Calculations on K₂CaGe₂Te₂O₁₂ (space group C2/m, No. 12) with HSE06+D3 yield a theoretical min. direct gap of 3.26 eV, a density ρ of 4.74 g/cm³ and a formation energy ΔE_cp relative to the most competing phases of 171 meV per atom.
With HSE06, we obtain for BaCaAs₂ (space group P-62m, No. 189) a theoretical min. direct gap of 0.99 eV.
With HSE06+D3, we obtain for ScAlSb₂O₆ (space group R3, No. 146) a theoretical min. direct gap of 4.83 eV, a density ρ of 4.77 g/cm³ and a formation energy ΔE_cp relative to the most competing phases of 70 meV per atom.
Calculations on BiSnSbO₆ (space group P312, No. 149) with HSE06 yield a theoretical min. direct gap of 3.92 eV, a density ρ of 7.37 g/cm³ and a formation energy ΔE_cp relative to the most competing phases of 18 meV per atom.
With HSE06, we obtain for marcasite-type iron diselenide a theoretical min. direct gap of 2.20 eV.
Experiment gives Cs2SnCl6 (Fm-3m) a band gap of 3.9 eV (vacancy-ordered double perovskite). Calculations on vacancy-ordered double perovskite cesium tin(IV) chloride (space group Fm-3m, No. 225) with HSE06 yield a theoretical min. direct gap of 3.94 eV.
With HSE06, we obtain for KCuS (space group P2₁/m, No. 11) a theoretical min. direct gap of 3.11 eV and a density ρ of 2.31 g/cm³.
Calculations on KPbF₃ (space group R3c, No. 161) with HSE06 yield a theoretical min. direct gap of 5.74 eV.
Experimentally, Th3P4 (I-43d) has a band gap of 0.44 eV (experimental value quoted from Schoenes et al.). Calculations on Th₃P₄ (thorium(IV) phosphide) (space group I-43d, No. 220) with HSE06 yield a theoretical min. direct gap of 0.79 eV.
With HSE06, we obtain for Cu₃NbSe₃S (space group R3m, No. 160) a theoretical min. direct gap of 2.75 eV.
With r2SCAN+U, we obtain for NiCoMn2O6 (space group R3) a theoretical min. direct gap of 1.85 eV.
Calculations on Ga₃AsP₂ (space group I-4m2, No. 119) with HSE06 yield a theoretical min. direct gap of 2.18 eV.
Calculations on PdAsP (space group P-1) with HSE06 yield a theoretical min. direct gap of 1.01 eV.
Calculations on Ba₄PtSe₃ (space group R-3m, No. 166) with r2SCAN+rVV10 yield a theoretical min. direct gap of 2.24 eV.
As measured, Ga2O3 (C2/m) has a smallest direct gap of 4.76 eV (β, monoclinic). With HSE06, we obtain for β-gallium(III) oxide a theoretical min. direct gap of 4.26 eV.
Calculations on LuTiNbO₆ (space group Cm, No. 8) with HSE06 yield a theoretical min. direct gap of 5.07 eV.